Calculated properties

At the r2SCAN+U level, Ca5Mn4O10 (space group C2/m, No. 12) shows an atomic volume of 12.7 Å^3/atom.
According to r²SCAN, B6Ba2CaO12 (space group R-3m, No. 166) has an atomic volume of 11.1 Å^3/atom. When B6Ba2CaO12 (R-3) is measured, the volume is 12.48 Å³/atom (diffraction).
At the r2SCAN+rVV10 level, Cl4CsSc (space group P-62m, No. 189) shows an atomic volume of 31.2 Å^3/atom.
According to r2SCAN+U, Na5Cu2Ni3O10 (space group C2/m) has an atomic volume of 9.9 Å^3/atom.
At the r²SCAN level, Co2(OH)3Br (space group R-3m) shows an atomic volume of 11.3 Å^3/atom.
According to r2SCAN+U, Al4KMnO9Rb (space group C2/m, No. 12) has an atomic volume of 11.8 Å^3/atom.
At the r²SCAN level, GaKS6Sn2 (space group P1, No. 1) shows an atomic volume of 27.0 Å^3/atom.
At the r2SCAN+rVV10 level, Hf3S3Se2Te (space group Cc, No. 9) shows an atomic volume of 25.7 Å^3/atom.